Computed values

* ScSn2NbO6 [Imm2, no. 44]: PBEsol net moment 0.00 μB/atom
* MnCo3 [Pm-3m, no. 221]: r2SCAN largest atomic moment 3.49 μB, magnetisation 2.24 T, size of the spin polarisation at Fermi level 61 %, lead of parallel spins over the best other order 95 meV per magnetic atom; vs measured: Co0.75Mn0.25 (alloy, Fm-3m): ordered moment 0.6 μB (for Co, average moment), saturation moment per atom 0.5 μB (magnetisation)
* LiMgFeH7 [Pmn21], compare: mixture: PBEsol against the same mixture energy in PBEsol above the mixture of its competing phases -4 meV per atom
* TlHgF2 [I4/mmm, no. 139]: r2SCAN+rVV10 net moment 0.00 μB/atom